Calculated properties

compound & symmetry & expt. & theory & result \\
\hline
HoCuSnCl$_6$ & #143 & - & r2SCAN, of the electrons alone, at long wavelengths & refractive index 1.936; n$_{max}$ − n$_{min}$ 0.058 \\
Rb$_3$NbS$_4$ & #62 & - & the Bethe-Salpeter equation (on r2SCAN's bands) & total oscillator strength of the lowest bright exciton 0.28 per nm³; exciton singlet–triplet splitting 229.6 meV; oscillator strength of the first bright exciton along its strongest polarization direction 0.9 per nm³; E$_b$^BSE (lowest singlet exciton) 1.380 eV; E(first bright exciton) − E(S$_1$) 286 meV; energy of the first non-dark singlet exciton relative to the lowest singlet 286 meV \\
KNaLiPd$_3$ & #160 & - & r²SCAN & average volume per atom 19.1 Å^3/atom \\
Ag$_5$Ba$_2$YS$_6$ & #12 & - & r²SCAN & theoretical smallest direct gap 1.85 eV \\
CsSb & #19 & density = 4.58 g/cm³ (X-ray) & r2SCAN+rVV10 & calculated density 4.57 g/cm³; ΔE vs. competing phases -45 meV per atom; cohesive energy (E$_{coh}$) 2.41 eV per atom \\
NaGeTaO5 & C2/c & volume = 12.88 Å³/atom (295 K, diffraction) & r²SCAN & average volume per atom 12.8 Å^3/atom \\
CsGaO$_2$ & #46 & - & r2SCAN, of the electrons alone, at long wavelengths & refractive index 1.820; n$_{max}$ − n$_{min}$ 0.010 \\
LuAlF$_6$ & #87 & - & r²SCAN & average volume per atom 14.9 Å^3/atom \\